Computed values

* Au8In (C2/m): PET-MAD-S 1.6 (machine-learned potential) (remark: without LO-TO splitting) top optical phonon 120 cm-1
* AsCdInS (R3m): PET-MAD-S 1.6+D3(BJ) (machine-learned potential) (remark: without LO-TO splitting) top optical phonon 274 cm-1
* BLa2Pd6 (R-3m): GGA-PBEsol (remark: without LO-TO splitting) top optical phonon 530 cm-1
* Cs2S4SrZn2 (C2/m): GGA-PBEsol (remark: without LO-TO splitting) top optical phonon 315 cm-1
* KN3 (R-3m): optB88-vdW (remark: without LO-TO splitting) top optical phonon 2007 cm-1; vs lab value: KN3 (I4/mcm): highest zone-centre phonon = 2030 cm⁻¹ (powder, IR spectroscopy)
* Ag6Au5Cu (Immm): PET-OMat-S (machine-learned potential) (remark: without LO-TO splitting) top optical phonon 151 cm-1
* Co3HfZr2 (P-3m1): r²SCAN (remark: doubtful; without LO-TO splitting) top optical phonon 206 cm-1
* ZnSnO3 (Pnc2): MACE-MPA-0+D3(BJ) (machine-learned potential) (remark: without LO-TO splitting) top optical phonon 649 cm-1
* AlMnPtRh (F-43m): PET-OMat-S (machine-learned potential) (remark: without LO-TO splitting) top optical phonon 269 cm-1
* RbGaPH (P3m1): PET-MAD-S 1.6 (machine-learned potential) (remark: without LO-TO splitting) top optical phonon 1633 cm-1
* FeNi4Pd (C2/m): EAM (force field) (remark: without LO-TO splitting) top optical phonon 288 cm-1
* SrAuSn2 (Cmcm): PET-MAD-S 1.6 (machine-learned potential) (remark: without LO-TO splitting) top optical phonon 184 cm-1
* Zr3Zn2O (P4132): GGA-PBEsol (remark: without LO-TO splitting) top optical phonon 492 cm-1
* Mg2ScSn3 (Cmmm): BEEF-vdW (remark: without LO-TO splitting) top optical phonon 202 cm-1
* V2MoMn (F-43m): SevenNet-0 (machine-learned potential) (remark: without LO-TO splitting) top optical phonon 174 cm-1
* CdFrP (P4/nmm): GGA-PBEsol (remark: without LO-TO splitting) top optical phonon 246 cm-1
* Pt7Ti (I4/mmm): GGA-PBEsol (remark: without LO-TO splitting) top optical phonon 230 cm-1
* Pd5Pt4Zn4 (I4/m): PET-OMat-S (machine-learned potential) (remark: without LO-TO splitting) top optical phonon 209 cm-1
* Al3Fe3Mn2 (Immm): r²SCAN (remark: without LO-TO splitting) top optical phonon 436 cm-1
* Ag2LaPd5 (I4/mmm): GGA-PBEsol (remark: without LO-TO splitting) top optical phonon 185 cm-1
* Zr3FeAl3Si2 (P-62m): PET-OMat-S (machine-learned potential) (remark: without LO-TO splitting) top optical phonon 359 cm-1
* InPt2Y2 (P4/mbm): PET-MAD-S 1.6 (machine-learned potential) (remark: without LO-TO splitting) top optical phonon 193 cm-1
* InSe4Y8 (I4/m): GGA-PBEsol (remark: without LO-TO splitting) top optical phonon 239 cm-1
* ordered Hf2.5Ti0.5Rh2 (P4/mmm): PET-OMat-S (machine-learned potential) (remark: without LO-TO splitting) top optical phonon 228 cm-1